crystal	symmetry	case	functional	result	experiment
orthorhombic cadmium diphosphide	-	-	DFT-PBE	formation energy -0.15 eV/atom	-
Al₂Ga₂P₃As	Pm	at 2 GPa	DFT-PBEsol	calculated smallest direct gap 1.314 eV	-
LiLa₂FeO₆	R3̄	+2.4% biaxial strain in the (0001) plane	DFT-HSE06	magnetic moment 0.30 μB/atom	-
RuWN2	P4/mmm	-	DFT-PBE	density 12.75 g/cm³; mean distance to the nearest neighbour 2.134 Å; lattice constant a 3.090 Å; lattice constant c 4.267 Å; mean distance from the Ru site to its 6 nearest neighbours 2.168 Å	-
PtOTe	P3m1	-	DFT (LDA)	volume 15.7 Å³/atom	-
LuAuGe	P6₃mc	-	PET-MAD-S 1.6 (machine-learned potential)	volume 19.7 Å³/atom	volume 19.68 Å³/atom (diffraction)
Pt₂Ni₂SiGe₃	Pm	-	DFT-PBEsol	lattice constant a 5.380 Å; lattice constant b 3.573 Å; lattice constant c 5.991 Å; density 10.87 g/cm³; mean distance to the nearest neighbour 2.376 Å; β of the conventional cell 90.11 °	-
chalcopyrite silver aluminum selenide	I4̄2d	-	PET-OMAD-S (machine-learned potential)	elastic constant C44 13.26 GPa; Poisson's ratio (Hill average) 0.392; longitudinal speed of sound in a polycrystal 3.922 km/s; transverse speed of sound in a polycrystal 1.656 km/s; elastic Debye temperature 193.1 K	-
Co₃Ni₄Cu₃	P3m1	+2% biaxial strain in the (0001) plane, other dimensions held	DFT-PBEsol	density of states within about 0.2 eV of the Fermi level 0.960 states/eV per atom; spin polarisation near the Fermi level -56.13 %; largest spin moment on one atom 1.794 μB; energy relative to the unstrained cell 12.79 meV/atom; mean in-plane stress, positive in tension 9.112 GPa	-
MgCNi₃	Pm3̄m	at 6 GPa	DFT-PBE	volume 10.8 Å³/atom	-
TiCu	P6̄m2	-	revPBE	calculated band gap 0.00 eV	-
lanthanum aluminate	I4/mcm	+1% biaxial strain in the (001) plane	DFT-PBE	energy relative to the unstrained cell 2.047 meV/atom; mean in-plane stress, positive in tension 3.135 GPa	-
1T-platinum diselenide	-	-	PBE+D3(BJ)	volume 19.8 Å³/atom	volume 20.18 Å³/atom (diffraction)
cubic boron nitride	-	at 4.5 GPa	DFT-PBE	lattice constant a 3.609 Å; density 3.506 g/cm³; mean distance to the nearest neighbour 1.563 Å	BN (cubic (fcc), F-43m) at ambient pressure: a = 3.615 Å; BN (cubic, F-43m) at ambient pressure: density 3.49 g/cm³ (polycrystal, compact pressed at 2440 C, no residual graphitic BN, water immersion)
omega-phase titanium	-	-0.5% uniaxial strain along [11-20]	GFN1-xTB (tight binding)	volume 18.2 Å³/atom	unstrained Ti (P63/mmc): volume 17.64 Å³/atom (diffraction)
GeBiInSe₄	I4̄m2	-	DFT (LDA)	formation energy -0.21 eV/atom	-